Calculations on hexagonal Ag$_6$PAs (P-6m2, No. 187) with PBE yield a formation energy of 0.13 eV/atom.

Calculations on trigonal Ge$_2$Ga$_2$Te$_5$ (P-3m1, No. 164) with MS2 (remark: doubtful: it includes the strain energy of another functional's geometry) yield a formation energy of -0.13 eV/atom.

Calculations on orthorhombic LiScCr$_2$O$_4$ (Pmmm, No. 47) with PBEsol (remark: doubtful: it includes the strain energy of another functional's geometry) yield a formation energy of -2.15 eV/atom.

With PBEsol, we obtain for L12 TiPd$_3$ a formation energy of -0.67 eV/atom. Measurements on TiPd3 (P63/mmc) find a formation enthalpy of -260 kJ/mol, or -0.674 eV per atom.

With PBEsol, we obtain for cubic dicopper sulfide (Pn-3m, No. 224) a formation energy of -0.02 eV/atom. Measurements on Cu2S (α) find a formation enthalpy of -81.3 kJ/mol, or -0.281 eV/atom (298.15 K).

With r2SCAN, we obtain for rhombohedral TiWCO (R3m, No. 160) a formation energy of -1.19 eV/atom.

Calculations on hexagonal Zn$_2$SSe (P6$_3$mc, No. 186) with PBE yield a formation energy of -0.74 eV/atom.

Calculations on tetragonal TaRhCu$_2$ (P4/mmm, No. 123) with r2SCAN (remark: doubtful: it includes the strain energy of another functional's geometry) yield a formation energy of -0.02 eV/atom.

Calculations on monoclinic In$_3$GaN$_4$ (Pm, No. 6) with revPBE (remark: doubtful: it includes the strain energy of another functional's geometry) yield a formation energy of 0.15 eV/atom.

With PBEsol, we obtain for ScInN2 (R-3m) a formation energy of -0.95 eV/atom.

With BLYP, we obtain for BaCaMoWO8 (I-4) a formation energy of -2.79 eV/atom.

Calculations on tetragonal Cd$_2$HgSSe$_2$ (I-4m2, No. 119) with LDA (remark: doubtful: it includes the strain energy of another functional's geometry) yield a formation energy of -0.44 eV/atom.

With PET-OMAD-S (machine-learned potential), we obtain for monoclinic In$_2$AlBP$_4$ (Cm, No. 8) a formation energy of -0.11 eV/atom.

With r2SCAN, we obtain for HfZr2CrN4 (C2/m) a formation energy of -1.64 eV/atom.

With PBEsol, we obtain for hexagonal CdSc$_2$SnO$_6$ (P-6m2, No. 187) a formation energy of -2.29 eV/atom.

With revPBE, we obtain for tetragonal hafnium germanate (P-4m2, No. 115) a formation energy of -2.13 eV/atom.